DFT results

Sr2Ge3Al5 [P-4m2] / WC / volume: 22 Å³ per atom
HgGeS [P3m1, trigonal], biaxial ε∥ = +2.4%, (0001) plane / r2SCAN+rVV10 / volume: 25 Å³ per atom
Mg₂La₂Au₂Si₃Ge [C2, monoclinic] / vdW-DF2 / volume: 22 Å³ per atom
Sc6Al2CO [Fm-3m] / SevenNet-0 (machine-learned potential) / volume: 18 Å³ per atom
ZrZnGa₂ [P4/mmm, tetragonal] / MS2 / volume: 16 Å³ per atom
NbTe₂ [R3m, rhombohedral] / rVV10 / volume: 28 Å³ per atom [measured: NbTe2 (C2/m): volume 26.20 Å³/atom (diffraction)]
CuSnBi [P6₃mc, hexagonal], at a pressure of 2 GPa / LAK / volume: 27 Å³ per atom
B2NP [P-4m2], +2.4% biaxial strain in the (110) plane / DFT-LDA / volume: 9 Å³ per atom